DFT results

Within PBE+U, Na2NiCrF7 (Imma) is found to have a largest spin moment on one atom of 2.930 μB.
Bi2Sb2Se3STe2 (Cm) was studied in PBE+D3(BJ) (remark: doubtful), where its hole mass (harmonic mean over directions) equals 0.161 m_e.
LaBiAl2O6 (I-42m) (-1.5% uniaxial strain along [001]) was studied in SevenNet-0 (machine-learned potential), where its energy relative to the unstrained cell equals 1.611 meV/atom and its uniaxial stress, positive in tension equals -3.148 GPa.
VNbO4 (P2_1/c) was studied in DFT-PBE, where its density of states within about 0.4 eV of the Fermi level equals 0.542 states/eV per atom, its spin polarisation near the Fermi level equals 90.16 % and its largest spin moment on one atom equals 1.702 μB.
LiAgS (F-43m) was studied in PBE+D3(BJ), where its hole mass (harmonic mean over directions) equals 0.300 m_e, its shear modulus (Hill average) equals 19.14 GPa, its Young's modulus (Hill average) equals 51.99 GPa, its elastic constant C11 equals 87.27 GPa and its elastic constant C12 equals 47.75 GPa.
Within DFT-PBE, titanium orthosilicate (P6_3mc) (+1% biaxial strain in the (0001) plane) is found to have a volume of 21.2 Å³/atom.
Within DFT-PBE, HfZrNi6 (P-6m2) (+3% uniaxial strain along [11-20]) (remark: doubtful) is found to have a uniaxial stress, positive in tension of 5.574 GPa.
Within DFT-r2SCAN, RbFeSi3O8 (C2) is found to have a largest spin moment on one atom of 4.080 μB.
Within DFT-PBE, K2TaNbO6 (P4mm) (+1.6% biaxial strain in the (001) plane) is found to have a volume of 13.4 Å³/atom.
In experiments on unstrained Sr2MgWO6 (I4/m), the highest zone-centre phonon is 857 cm⁻¹ (powder, Raman). Within DFT-r2SCAN, strontium magnesium tungstate (I4/m) (-1% biaxial strain in the (001) plane) (remark: without LO-TO splitting) is found to have a highest zone-center phonon of 861 cm-1.
Within DFT-PBE, Ag4TeO5 (P-1) (remark: doubtful: the gap is so narrow that the bands may be crossed or inverted) is found to have a calculated smallest direct gap of 0.189 eV.
Within DFT-PBEsol, Al2PSb (P3m1) (-1% uniaxial strain along [11-20]) (remark: doubtful: the gap is so narrow that the bands may be inverted) is found to have an electron effective mass of 0.16 m_e.